Calculated properties

With DFT (r2SCAN), we obtain for V3NbCo2 (P4/mmm) a computed energy band gap of 0.0 eV.

Calculations on C1b SnPtMn with PBEsol+DMFT yield a max. long-lived d moment (PM state) of 3.903 μ_B and a largest instantaneous d-shell moment m$_{inst}$ of 4.005 μ_B.

With BEEF-vdW, we obtain for the (100) surface plane of tetragonal ZnYSbO (P4/nmm) (slab thickness = 8.1 Å) (remark: doubtful: it includes the strain energy of another functional's geometry) a surface energy σ of 0.7 J m⁻².

With vdW-DF2, we obtain for a S$_{N}$ center in orthorhombic In$_3$NAsSb (Imm2) (1 in every 5 substituted) an electronic DOS in a window of about ±0.4 eV centered on the Fermi energy of 0.176 states/eV per atom.

With hybrid DFT (HSE06), we obtain for a Sn$_{Ti}$ center in tistarite (Ti$_2$O$_3$) (1 in every 16 substituted) (remark: doubtful: it includes the strain energy of another functional's geometry) a substitutional energy of 6.2 eV.

With PET-OMAD-S+D3(BJ) (machine-learned potential), we obtain for trigonal AlSiS$_3$ (P$\bar{3}$1m) a volume per atom of 18 A^3/atom.

With DFT (r2SCAN), we obtain for Cl substituting for Se in VSnS3Se (Ima2) (25% Cl) an electronic DOS in a window of about ±0.4 eV centered on the Fermi energy of 0.359 states/eV per atom, a spin polarization around the Fermi energy of 77.44 %, a total spin magnetic moment of the cell of 4.998 μ_B and a largest on-site spin moment of 1.499 μ_B.

Calculations on a Se$_{Sc}$ center in wolframite-type TaScO$_4$ (1 in every 4 substituted) with SevenNet-0 (machine-learned potential) yield a substitutional energy of 9.4 eV.

With HSEsol, we obtain for tetragonal Cu$_2$MoTi$_3$ (P4/mmm) a computed energy band gap of 0.0 eV.

With hybrid DFT (HSE06), we obtain for the (010) surface plane of orthorhombic Hg$_2$CdS$_3$ (Imm2) (slab thickness = 12.4 Å) an electron affinity of 4.8 eV.

Calculations on a slab model of the (001) surface of AuPd$_2$Hf$_2$ (around 10 Å in thickness, indices relative to the ordered structure's axes) with hybrid DFT (HSE06) yield an electronic DOS in a window of about ±0.2 eV centered on the Fermi energy of 0.463 states/eV per atom.

With DFT (r2SCAN), we obtain for a Bi$_{Sb}$ center (8-fold site) in hexagonal TiCe$_3$Sb$_5$ (P6$_3$/mcm) (1 in every 20 substituted) an electronic DOS in a window of about ±0.4 eV centered on the Fermi energy of 0.768 states/eV per atom, a spin polarization around the Fermi energy of 57.79 %, a total spin magnetic moment of the cell of 11.02 μ_B and a largest on-site spin moment of 0.881 μ_B.

Calculations on the (110) surface plane of cubic MnTlCs$_2$Cl$_6$ (Fm$\bar{3}$m) (slab thickness = 11.2 Å) with PBEsol+DMFT yield a max. long-lived d moment (PM state) of 4.810 μ_B and a largest instantaneous d-shell moment m$_{inst}$ of 4.829 μ_B.

With PET-MAD-S 1.6 (machine-learned potential), we obtain for monoclinic Pd$_3$RuSi$_2$Ge$_2$ (Pm) a formation energy per atom of -0.4 eV atom⁻¹.

With SCAN+rVV10, we obtain for trigonal Sc$_{10}$As$_3$Se$_3$ (P31m) an electronic DOS in a window of about ±0.4 eV centered on the Fermi energy of 0.662 states/eV per atom.

With DFT (PBEsol), we obtain for orthorhombic LaYO3 (Pnma) an a-axis length of 6.043 Å, a b-axis length of 8.472 Å and a unit-cell parameter c of 5.841 Å. Experimentally, it has a = 5.89, b = 6.086, c = 8.511 Å (orthorhombic perovskite, Pbnm setting, on the paper's own axes).